| Compound | Space group | System | experiment | Method | Remark | Result |
|---|---|---|---|---|---|---|
| stannite copper cadmium germanium selenide | - | - | a = 5.747, c = 11.051 Å (powder X-ray diffraction), density = 5.707 g/cm³ (stannite, 300 K, X-ray) | HSE06 | - | cell length a 5.792 Å; lattice parameter c 11.15 Å; density 5.575 g/cm3; mean nearest-neighbor separation 2.435 Å; average distance d_avg from Se to the 4 nearest atoms 2.482 Å |
| tetragonal Ti2Cu3 intermetallic | I4/mmm, No. 139 | - | formation enthalpy = -46.8 kJ/mol (calorimetry) | PBEsol | - | ΔH_f -0.09 eV atom⁻¹ |
| trigonal Ti4Sn2CP | P-3m1, No. 164 | 1 + 1 superlattice | - | LDA | doubtful: it includes the strain energy of another functional's geometry | ΔH_f -0.81 eV atom⁻¹ |
| rhombohedral cadmium magnesium selenide Cd3MgSe4 | R3m, No. 160 | - | - | HSE06 | - | theoretical band gap 1.83 eV |